DFT results

GGA-PBEsol run on Ti4C3N (Pm-3m), +3% uniaxial strain along [001] finished: density = 5.056 g/cm³, mean distance to the nearest neighbour = 2.123 Å, shortest distance from C to its first shell of neighbours = 2.123 Å, longest distance from C to its first shell of neighbours = 2.199 Å, mean transverse strain = -0.516 %
GGA-PBE run on GeWO₅ (Amm2, no. 38) finished: density = 6.221 g/cm³, mean distance to the nearest neighbour = 1.877 Å, lattice constant a = 3.727 Å, lattice constant b = 3.769 Å, lattice constant c = 12.79 Å, mean distance from the Ge site to its 5 nearest neighbours = 1.913 Å
PBE+D3(BJ) run on MgSiN2 (R3m) finished: density = 3.097 g/cm³, mean distance to the nearest neighbour = 1.782 Å, lattice constant a = 3.070 Å, lattice constant c = 15.84 Å, mean distance from the Mg site to its 4 nearest neighbours = 2.000 Å [measured: MgSiN2 (Pna21): density = 3140 kg/m³ (ceramic, 300 K)]
GGA-PBEsol run on InGaO₃ II finished: density = 6.671 g/cm³, mean distance to the nearest neighbour = 1.992 Å, lattice constant a = 3.329 Å, lattice constant c = 12.06 Å, mean distance from the In site to its 6 nearest neighbours = 2.192 Å [measured: a = 3.31, c = 12.039 Å (database record of J. Inorg. Nucl. Chem. 30)]
GGA-PBEsol run on WC-type VN (P-6m2) finished: density = 6.453 g/cm³, mean distance to the nearest neighbour = 2.043 Å, lattice constant a = 2.712 Å, lattice constant c = 2.624 Å, shortest distance from V to another atom = 2.043 Å [measured: VN (cubic, Fm-3m): density = 6.11 g/cm³]
GGA-PBEsol run on HfZr₃N₄ (P4/mmm, no. 123) finished: density = 9.047 g/cm³, mean distance to the nearest neighbour = 2.256 Å, lattice constant a = 3.208 Å, lattice constant c = 9.064 Å, mean distance from the Zr site to its 6 nearest neighbours = 2.270 Å
GGA-PBE run on Sr₂ZnWS₆ (Fm3̄m, no. 225) finished: density = 4.581 g/cm³, mean distance to the nearest neighbour = 2.589 Å, lattice constant a = 9.635 Å, mean distance from the Zn site to its 6 nearest neighbours = 2.441 Å
GGA-PBEsol run on EuZrO₂Cl₂ (P4mm, no. 99) finished: density = 5.734 g/cm³, mean distance to the nearest neighbour = 2.425 Å, lattice constant a = 3.745 Å, lattice constant c = 7.145 Å, mean distance from the Zr site to its 4 nearest neighbours = 2.062 Å
GGA-PBE run on Li₂AgSn (F4̄3m, no. 216) finished: density = 5.617 g/cm³, mean distance to the nearest neighbour = 2.847 Å, lattice constant a = 6.576 Å, mean distance from the Sn site to its 8 nearest neighbours = 2.847 Å [measured: a = 6.552 Å (diffraction)]
GGA-PBEsol run on 6H-silicon carbide (P6₃mc, no. 186), starting from P63mc structure 2 finished: density = 3.221 g/cm³, mean distance to the nearest neighbour = 1.885 Å, lattice constant a = 3.079 Å, lattice constant c = 15.11 Å, shortest distance from Si to another atom = 1.884 Å [measured: density = 3210 kg/m³ (6H, 300 K), a = 3.082, c = 15.112 Å (α)]
GGA-PBE run on HfNbV2O8 (C2/m) finished: density = 6.141 g/cm³, mean distance to the nearest neighbour = 1.990 Å, lattice constant a = 9.385 Å, lattice constant b = 6.153 Å, lattice constant c = 4.695 Å, β of the conventional cell = 90.33 °
GGA-PBEsol run on PtNi (P-3m1) finished: density = 16.09 g/cm³, mean distance to the nearest neighbour = 2.510 Å, lattice constant a = 2.669 Å, lattice constant c = 8.488 Å, mean distance from the Pt site to its 12 nearest neighbours = 2.705 Å
GGA-PBEsol run on Y₂InN₃ (C2/c, no. 15) finished: density = 6.729 g/cm³, mean distance to the nearest neighbour = 2.382 Å, lattice constant a = 5.835 Å, lattice constant b = 10.18 Å, lattice constant c = 5.889 Å, β of the conventional cell = 109.2 °
GGA-PBEsol run on HfTi₃O₈ (P2/c, no. 13), P2/c atomic arrangement with 25% mixed pairs finished: density = 5.199 g/cm³, mean distance to the nearest neighbour = 1.934 Å, lattice constant a = 5.390 Å, lattice constant b = 10.81 Å, lattice constant c = 5.607 Å, β of the conventional cell = 118.4 °
GGA-PBE run on GaAlSb₂ (P3m1, no. 156) finished: density = 4.687 g/cm³, mean distance to the nearest neighbour = 2.692 Å, lattice constant a = 4.389 Å, lattice constant c = 7.226 Å, mean distance from the Sb site to its 4 nearest neighbours = 2.695 Å
DFT-LDA run on HfZr₂S₆ (P3̄m1, no. 164) finished: density = 5.673 g/cm³, mean distance to the nearest neighbour = 2.517 Å, lattice constant a = 4.662 Å, lattice constant c = 8.602 Å, mean distance from the S site to its 4 nearest neighbours = 2.666 Å
GGA-PBE run on PbSi₂N₄ (I4̄2d, no. 122) finished: density = 6.289 g/cm³, mean distance to the nearest neighbour = 1.813 Å, lattice constant a = 6.915 Å, lattice constant c = 7.053 Å, mean distance from the Pb site to its 4 nearest neighbours = 2.160 Å
GGA-PBE run on cubic potassium hexafluorosilicate, -1.6% uniaxial deformation along [001] finished: density = 2.611 g/cm³, mean distance to the nearest neighbour = 1.988 Å, shortest distance from Si to its first shell of neighbours = 1.717 Å, longest distance from Si to its first shell of neighbours = 1.722 Å, mean transverse strain = 0.500 % [measured: unstrained K2SiF6 (hieratite, Fm-3m): density = 2.668 g/cm³ (calculated from unit cell, X-ray)]
GGA-PBE run on B2 nickel monosilicide (Pm3̄m, no. 221) finished: density = 6.307 g/cm³, mean distance to the nearest neighbour = 2.457 Å, lattice constant a = 2.838 Å, shortest distance from Ni to another atom = 2.457 Å [measured: NiSi (orthorhombic, Pnma): density = 5.92 g/cm³ (theoretical density)]
GGA-PBEsol run on Ag₄Bi₃Sb (P6̄m2, no. 187) finished: density = 10.07 g/cm³, mean distance to the nearest neighbour = 2.848 Å, lattice constant a = 4.498 Å, lattice constant c = 11.11 Å, mean distance from the Ag site to its 8 nearest neighbours = 2.903 Å
GGA-PBEsol run on SnSiO₃ (Cm, no. 8) finished: density = 4.875 g/cm³, mean distance to the nearest neighbour = 1.799 Å, lattice constant a = 13.88 Å, lattice constant b = 2.785 Å, lattice constant c = 6.866 Å, β of the conventional cell = 90.90 °
GGA-PBEsol run on lanthanum tantalate (I4̄m2, no. 119) finished: density = 6.632 g/cm³, mean distance to the nearest neighbour = 2.034 Å, lattice constant a = 4.020 Å, lattice constant c = 11.89 Å, mean distance from the La site to its 4 nearest neighbours = 2.246 Å
GGA-PBE run on CoPt₂Ni₉ (Cmmm, no. 65) finished: density = 11.47 g/cm³, mean distance to the nearest neighbour = 2.500 Å, lattice constant a = 5.120 Å, lattice constant b = 15.35 Å, lattice constant c = 3.601 Å, mean distance from the Co site to its 12 nearest neighbours = 2.510 Å
GGA-PBE run on LaEuAl₈ (Cmmm, no. 65) finished: density = 3.960 g/cm³, mean distance to the nearest neighbour = 2.750 Å, lattice constant a = 6.173 Å, lattice constant b = 11.16 Å, lattice constant c = 6.171 Å, mean distance from the La site to its 16 nearest neighbours = 3.439 Å